First-principles data

GGA-PBEsol run on In3AlO6 (space group No. 148), gallium dopant on an aluminum site (site 1 of 2), site fraction 1/4 finished: calculated widest gap near the Fermi level = 1.655 eV, calculated gap between filled and empty levels = 1.655 eV
r2SCANh run on PbSb2O6-type MnSb2O6, bismuth dopant on an antimony site, doped with 8.33% bismuth finished: calculated widest gap near the Fermi level = 1.756 eV, calculated gap between filled and empty levels = 1.756 eV, net spin moment of the cell = 30 μB, largest spin moment on one atom = 4.510 μB; vs lab value: MnSb2O6 (P321): band gap = 1.78 eV (nanostructure, photoacoustic spectroscopy)
HSE run on B3Si (space group No. 74), sulfur dopant on a silicon site (site 2 of 2), site fraction 1/8 finished: calculated widest gap near the Fermi level = 1.268 eV, calculated gap between filled and empty levels = 1.268 eV; vs lab value: undoped B3Si (Imma): band gap = 2.0 eV (diffuse reflectance)
DFT-LDA run on CaSiF6 (space group No. 225) finished: calculated widest gap near the Fermi level = 7.228 eV, calculated gap between filled and empty levels = 7.228 eV
revPBE0 run on NaC2O2 (space group No. 14), potassium dopant on a sodium site, site fraction 1/8 finished: calculated widest gap near the Fermi level = 4.838 eV, calculated gap between filled and empty levels = 4.838 eV
HSE run on BaGeP2 (space group No. 122), neutral phosphorus vacancy defect, 32-atom supercell finished: calculated widest gap near the Fermi level = 0.926 eV, calculated gap between filled and empty levels = 0.000 eV
DD-r2SCANH run on GeSe2 (space group No. 122), silicon dopant on a germanium site, site fraction 1/16 finished: calculated widest gap near the Fermi level = 2.875 eV, calculated gap between filled and empty levels = 2.875 eV; vs lab value: undoped GeSe2 (P21/c): band gap = 2.74 eV (at an unstated temperature)
SCAN0 run on Cd3Hg2Se5 (space group No. 8) finished: calculated widest gap near the Fermi level = 1.409 eV, calculated gap between filled and empty levels = 1.409 eV
BLYP run on KIn2ClBr2 (space group No. 139), strontium dopant on a potassium site, site fraction 1/5 finished: calculated widest gap near the Fermi level = 2.333 eV, calculated gap between filled and empty levels = 0.000 eV
HSE06+D3(BJ) run on Sb3AsS6 (space group P21/m) finished: calculated widest gap near the Fermi level = 0.833 eV, calculated gap between filled and empty levels = 0.833 eV
GGA-PBEsol run on CeTi2O6 (space group No. 162), neutral interstitial fluorine atom, 27-atom supercell finished: calculated widest gap near the Fermi level = 0.792 eV, calculated gap between filled and empty levels = 0.792 eV; vs lab value: undoped CeTi2O6 (C2/m): band gap = 2.7 eV
mBEEF run on CsNa2H3 (space group No. 71) finished: calculated widest gap near the Fermi level = 3.770 eV, calculated gap between filled and empty levels = 3.770 eV
HSE run on Cs3ClBr2 (space group No. 164), neutral cesium vacancy defect (next to 3 Br and 3 Cl), 24-atom supercell (remark: doubtful: the k-mesh, or the interpolation on it, may be too coarse) finished: calculated widest gap near the Fermi level = 5.502 eV
DD-r2SCANH+SOC run on BaSn2O3 (space group No. 5) finished: calculated widest gap near the Fermi level = 3.001 eV, calculated gap between filled and empty levels = 3.001 eV
HSE run on Ga8As7Sb (space group No. 6), neutral gallium vacancy defect (site 2 of 8), 32-atom supercell (remark: doubtful: the moment doesn't fit the electron count, so bands are partly filled on this k-mesh) finished: calculated widest gap near the Fermi level = 0.597 eV, calculated gap between filled and empty levels = 0.000 eV, net spin moment of the cell = 1.5 μB, largest spin moment on one atom = 0.234 μB
r²SCAN run on HgZn2SSe2 (space group No. 44), arsenic dopant on a selenium site (next to 4 Zn), site fraction 1/10 finished: calculated widest gap near the Fermi level = 0.761 eV, calculated gap between filled and empty levels = 0.000 eV
PBEsol+U run on Mg2TiO4 (space group P4122), Pt substituting for Mg (6-fold site), 1 in 8 finished: calculated widest gap near the Fermi level = 1.014 eV, calculated gap between filled and empty levels = 1.014 eV
evGW@r2SCAN run on Ga2AlN3 (space group No. 20) finished: calculated widest gap near the Fermi level = 4.255 eV, calculated gap between filled and empty levels = 4.255 eV; vs lab value: Ga2AlN3 (alloy, P63mc): band gap = 4.09 eV (film, photoluminescence peak)
vdW-DF run on IrTe6Br3 (space group R-3c), Pd substituting for Ir, 1 in 4 finished: calculated widest gap near the Fermi level = 0.991 eV, calculated gap between filled and empty levels = 0.000 eV
HSE03 run on MgLa2GeO6 (space group R-3), Ni substituting for Ge, 1 in 4 (remark: doubtful) finished: calculated widest gap near the Fermi level = 3.059 eV
HISS+SOC run on GeC (space group P-6m2) finished: calculated widest gap near the Fermi level = 1.583 eV, calculated gap between filled and empty levels = 1.583 eV
Hartree-Fock run on Rb2OsF2Br4 (space group No. 12), oxygen dopant on a fluorine site, site fraction 1/8 finished: calculated widest gap near the Fermi level = 10.13 eV, calculated gap between filled and empty levels = 10.13 eV
TPSSh run on Ta2VO6 (space group C2/m) finished: calculated widest gap near the Fermi level = 1.717 eV, calculated gap between filled and empty levels = 1.717 eV, largest spin moment on one atom = 2.641 μB
DFT-LDA run on Mg2SnSiN4 (space group No. 121) finished: calculated widest gap near the Fermi level = 1.351 eV, calculated gap between filled and empty levels = 1.351 eV
MGGAC run on CuInGeO4 (space group No. 9) finished: calculated widest gap near the Fermi level = 0.390 eV, calculated gap between filled and empty levels = 0.390 eV
r2SCANh run on Cd3Hg4Te7 (space group No. 8), zinc dopant on a mercury site (site 1 of 4), site fraction 1/8 finished: calculated widest gap near the Fermi level = 0.755 eV, calculated gap between filled and empty levels = 0.755 eV
evGW0@PBEsol run on CdC4N2H4Cl2 (space group No. 12), bromine dopant on a chlorine site, site fraction 1/4 finished: calculated widest gap near the Fermi level = 5.270 eV, calculated gap between filled and empty levels = 5.270 eV
OFR2 run on MgZnSn3O8 (space group No. 8) finished: calculated widest gap near the Fermi level = 2.088 eV, calculated gap between filled and empty levels = 2.088 eV
HSE run on Sr3CaF8 (space group I4/mmm) finished: calculated widest gap near the Fermi level = 8.993 eV, calculated gap between filled and empty levels = 8.993 eV
rVV10 run on Al2Te2ClI (space group Cm), Ti substituting for Al (next to 1 Cl), 1 in 12 (remark: doubtful) finished: calculated widest gap near the Fermi level = 0.830 eV
r²SCAN run on InGa5P3As3 (space group P3m1) finished: calculated widest gap near the Fermi level = 0.673 eV, calculated gap between filled and empty levels = 0.673 eV
evGW0@r2SCAN run on TlBr (space group No. 194), mercury dopant on a thallium site, site fraction 1/18 (remark: doubtful) finished: calculated widest gap near the Fermi level = 1.631 eV; vs lab value: undoped TlBr (Pm-3m): band gap = 2.66 eV (indirect)